DFT results

Nb-Ru compound Nb5Ru (P4/mmm) / DFT-r2SCAN / lattice constant a 3.239 Å / lattice constant c 9.813 Å / density 9.123 g/cm³ / mean distance to the nearest neighbour 2.803 Å / shortest distance from Ru to its first shell of neighbours 2.777 Å / longest distance from Ru to its first shell of neighbours 2.777 Å
Mn2Ga5 (P4/mbm), at 6 GPa / PET-OMat-S (machine-learned potential) / volume 14.1 Å³/atom; vs experiment: Mn2Ga5 (P4/mbm) at ambient pressure: volume 15.19 Å³/atom (293 K, diffraction)
Au5In (R32) / PET-OMat-S (machine-learned potential) / elastic constant C44 20.99 GPa / Poisson's ratio (Hill average) 0.428 / longitudinal speed of sound in a polycrystal 2.922 km/s / transverse speed of sound in a polycrystal 1.037 km/s / elastic Debye temperature 132.5 K
ordered Ta0.2Nb0.8Ru (P2/m), +1.6% uniaxial strain parallel to [001] / DFT-r2SCAN / volume 15.9 Å³/atom